MgCdZnSe₃ (P6₃mc, #186) | evGW0@r2SCAN | onset of strong absorption (10 per μm): 3.809 eV | reflectance at 589 nm: 16.98 % | refractive index at 589 nm: 2.401 | extinction coefficient at 589 nm: 0.000 | refractive index at 193 nm: 2.413 | extinction coefficient at 193 nm: 1.475
SrY2S3 (P-3m1), started as P-3m1 (form 2) | WC (remark: doubtful: it includes the strain energy of another functional's geometry) | energy relative to the P-3m1 (form 1) structure: -3.160 meV/atom
Y₃As₂Bi (P-3m1, #164) | r2SCAN-L | density of states within about 0.4 eV of the Fermi level: 0.167 states/eV per atom
Cd₅Al₂ (I4/mmm, #139), under an applied pressure of 2.5 GPa | HSE | density of states within about 0.2 eV of the Fermi level: 0.269 states/eV per atom
Sn₂Pb₂SSe₃ (P3m1, #156) | GGA-PBEsol | hole mass (harmonic mean over directions): 0.214 m_e
alpha-WO₃ (P4/ncc, #130), uniaxial strain ∥ [001]: -1.5% | r²SCAN (remark: doubtful: the cell's symmetry or starting geometry may have kept it from a lower structure) | hole mass (harmonic mean over directions): 1.609 m_e | median energy of the optical transitions: 4.967 eV | energy relative to the unstrained cell: 5.908 meV/atom
YMgAsO (P4/nmm) | MACE-MPA-0 (machine-learned potential) | volume: 18.2 Å³/atom
HfVW₂N₂ (Amm2, #38) | v2-sregTM | calculated band gap: 0.00 eV
Au4SeS (R-3m) | HSE | calculated band gap: 0.00 eV
Mg4Sn3GeSb8 (P1) | r²SCAN (remark: doubtful) | mean electron mass: 0.09 m_e
LaW₂SiGeC (P4mm, #99) | GGA-PBEsol (remark: without LO-TO splitting) | top optical phonon: 604 cm-1
BaLa2Hg4 (Immm) | SevenNet-l3i5 (machine-learned potential) | volume: 32.9 Å³/atom
B₆NP₄As (P3m1, #156), under an applied pressure of 10 GPa | GGA-PBEsol (remark: doubtful: the gap is so narrow that the bands may be inverted) | mean electron mass: 0.30 m_e
F (I4/m, #87) | HSE06+D3(BJ) | calculated band gap: 6.14 eV
In₂SnGeGa₂Se₆ (Amm2, #38), +0.75% (001) biaxial strain | HSE | calculated band gap: 0.00 eV
W2TiTa2C5 (R3m) | GGA-PBEsol | energy of formation: -0.42 eV/atom
CaSiF₆ (R-3, #148), uniaxial strain ∥ [0001]: -2% | GGA-PBEsol | median energy of the optical transitions: 16.44 eV | uniaxial stress, positive in tension: -0.613 GPa
CrMn₂Pd (Fm-3m, #225) | GGA-PBEsol (remark: doubtful) | density of states within about 0.2 eV of the Fermi level: 1.147 states/eV per atom | mean Fermi velocity: 2.623 10⁵ m/s | spin polarisation near the Fermi level: -6.32 % | largest spin moment on one atom: 3.224 μB
PbZnSSe (P6₃mc, #186) | SCAN | mean electron mass: 0.97 m_e
Ba₂BiTaO₆ (R-3, #148) | HSE | calculated band gap: 3.61 eV; vs measured: Ba2BiTaO6 (R-3): band gap = 3.2 eV (film, 40 nm, optical absorption)
In2Pd6B (Fm-3m) | GGA-PBEsol | energy of formation: -0.52 eV/atom
PdTe (Fm-3m, #225), +1.5% biaxial strain parallel to (001), zero out-of-plane strain | PET-OMat-S (machine-learned potential) | energy relative to the unstrained cell: 6.483 meV/atom | mean in-plane stress, positive in tension: 2.851 GPa
MgS (Cmcm) | HSE | calculated band gap: 3.89 eV
Li4FeP2 (Immm) | HSE | net moment: 0.43 μB/atom
ZrNbV2N4 (P4/mmm) | PET-OMat-S (machine-learned potential) | shear modulus (Hill average): 139.9 GPa | Young's modulus (Hill average): 355.1 GPa | elastic constant C11: 437.0 GPa | elastic constant C12: 228.6 GPa | elastic constant C13: 105.1 GPa | elastic constant C33: 557.0 GPa
WCoNi₂Si₅ (Imm2, #44) | SCAN | calculated band gap: 0.00 eV
Ni₃Al₃Si (R-3m, #166) | r²SCAN | energy of formation: -0.51 eV/atom
CoNiGa₂ (P4mm, #99) | vdW-DF (remark: doubtful: it includes the strain energy of another functional's geometry) | energy relative to the P4/mmm order with 11% unlike pairs: 8.982 meV/atom
Ni3Ga (I4/mmm) | PET-OMat-S (machine-learned potential) | shear modulus (Hill average): 70.02 GPa | Young's modulus (Hill average): 186.0 GPa | elastic constant C11: 249.9 GPa | elastic constant C12: 131.2 GPa | elastic constant C13: 161.1 GPa | elastic constant C33: 219.8 GPa
Hf₂Co₂Ag (P4/mbm, #127) | AM05 | calculated band gap: 0.00 eV
CoNi₂Sn₃ (P-3m1, #164), lattice parameters set to CoNi₂Al₃ values | GGA-PBEsol | density of states within about 0.2 eV of the Fermi level: 0.260 states/eV per atom | shear modulus (Hill average): 100.8 GPa | Young's modulus (Hill average): 281.2 GPa | elastic constant C11: 600.2 GPa | elastic constant C12: 384.1 GPa | elastic constant C13: 357.9 GPa
NiGaPb₂O₆ (R3, #146) | PBEsol+SOC | density of states within about 0.2 eV of the Fermi level: 0.319 states/eV per atom | largest spin moment on one atom: 1.510 μB | largest orbital moment on one atom, in size: 0.139 μB